Q: What does GGA-PBEsol give for a 2D form of AsPbSe?
A: The CBM depth below vacuum is 4.90 eV.

Task: estimate the r²SCAN result for spinel Cr$_2$FeS$_4$ (space group No. 227) (at 8 GPa).
Answer: density of states within about 0.4 eV of the Fermi energy 0.360 states/eV per atom, spin polarization around the Fermi energy 94.06 % and largest local spin magnetic moment μ$_{spin}$ 3.134 μ_B
In experiments on Cr2FeS4 (Fd-3m) at ambient pressure, the ordered moment is 4.2 μB (powder, for Fe, neutron diffraction).

Task: estimate the r²SCAN+D3(BJ) result for monoclinic S$_3$Zr (space group No. 11) (remark: without LO-TO splitting).
Answer: maximum zone-center phonon frequency (no LO-TO splitting) 541 cm⁻¹
In experiments on it, the highest zone-centre phonon is 529 cm⁻¹ (298 K, Ag mode, Raman).

Q: What does bond-order (force field) give for rhombohedral Cd$_4$SeTe$_3$ (space group No. 160)?
A: The average volume per atom is 32.3 A^3/atom.

Task: estimate the bond-order (force field) result for AsGa (+1.5% biaxial strain in the (001) plane).
Answer: strain-induced change in total energy 3.842 meV atom⁻¹ and mean biaxial stress (tension positive) 1.784 GPa

Task: estimate the DFT-LDA result for hexagonal Bi$_2$Hg (space group No. 191) (remark: without LO-TO splitting).
Answer: maximum zone-center phonon frequency (no LO-TO splitting) 88 cm⁻¹

Task: estimate the PET-OMat-S (machine-learned potential) result for hexagonal MnMoP$_2$ (space group No. 187) (at 3 GPa).
Answer: average volume per atom 13.3 A^3/atom

Q: What does PBE+D3(BJ) give for trigonal PtSe$_2$Te$_2$Ti (space group No. 156) (+1.5% biaxial strain in the (0001) plane)?
A: The average volume per atom is 23.3 A^3/atom.

Task: estimate the GGA-PBEsol result for tetragonal GeHfO$_4$ (space group No. 113) (on the lattice of HfTiO4).
Answer: low-frequency dielectric constant 27.6

Q: What does GGA-PBEsol give for Ta2O5 (space group Pmmn) (-2.4% biaxial strain in the (001) plane)?
A: The average volume per atom is 13.4 A^3/atom.
As measured, unstrained Ta2O5 (Pmmm) has a volume of 12.73 Å³/atom (diffraction).

Q: What does GGA-PBE give for trigonal HfN$_3$TaZr (space group No. 164)?
A: The density is 11.86 g cm⁻³, the nearest-neighbor distance averaged over all atoms is 2.241 Å, the lattice parameter a is 3.194 Å, the unit cell dimension c is 15.62 Å and the ⟨d$_{NN}$⟩ (Ta site, 6-fold coordination) is 2.215 Å.

Q: What does BLYP+D3 give for CdZnSeTe (space group Pmm2) (-0.8% biaxial strain in the (100) plane) (remark: without LO-TO splitting)?
A: The maximum zone-center phonon frequency (no LO-TO splitting) is 194 cm⁻¹.